[Tersoff (force field)] ordered Ge0.25Si0.75 (space group P-4m2), +2.4% biaxial strain in the (100) plane: lowest zone-center optical phonon frequency (negative if imaginary) = 208.4 cm-1
[GGA-PBEsol] Ni2InSb (space group Fm-3m), at 4 GPa: unit-cell parameter a = 6.240 angstrom, density = 9.677 g/cm³, mean NN distance = 2.702 angstrom, smallest first-neighbour distance of indium = 2.702 angstrom, maximum first-shell bond length around indium = 2.702 angstrom, ΔV/V0 = -2.952 %
[LDA] GeSi2N4 (space group P21/m): unit-cell parameter a = 7.711 angstrom, lattice constant b = 2.955 angstrom, c-axis length = 7.749 angstrom, density = 4.000 g/cm³, mean NN distance = 1.742 angstrom, conventional unit-cell parameter β = 119.6 deg
[vdW-DF] pyrite FeS2: volume = 14 Å3/atom [experiment: volume 13.25 Å³/atom (295 K, diffraction)]
[AM05] Ag9InGeBi (space group P3m1): E_form = 0.0 eV atom⁻¹
[PET-OMat-S (machine-learned potential)] PtCuSn2 (space group P-3m1): lowest zone-center optical phonon frequency (negative if imaginary) = 94.40 cm-1
[PET-OMAD-S+D3(BJ) (machine-learned potential)] CdZn3O4 (space group P3m1), +1.5% uniaxial strain along [0001]: volume = 13 Å3/atom
[PET-MAD-S 1.6 (machine-learned potential)] tetragonal WO3 (space group P4/nmm): C44 = 53.33 GPa, Hill-averaged Poisson ratio = 0.256, polycrystalline longitudinal elastic wave velocity vl = 6.135 km s⁻¹, polycrystalline shear wave velocity = 3.515 km s⁻¹, θD from elastic constants = 483.7 K [experiment: WO3 (phase not stated): Debye temperature 380 K (1 to 55 K, calorimetric, heat capacity)]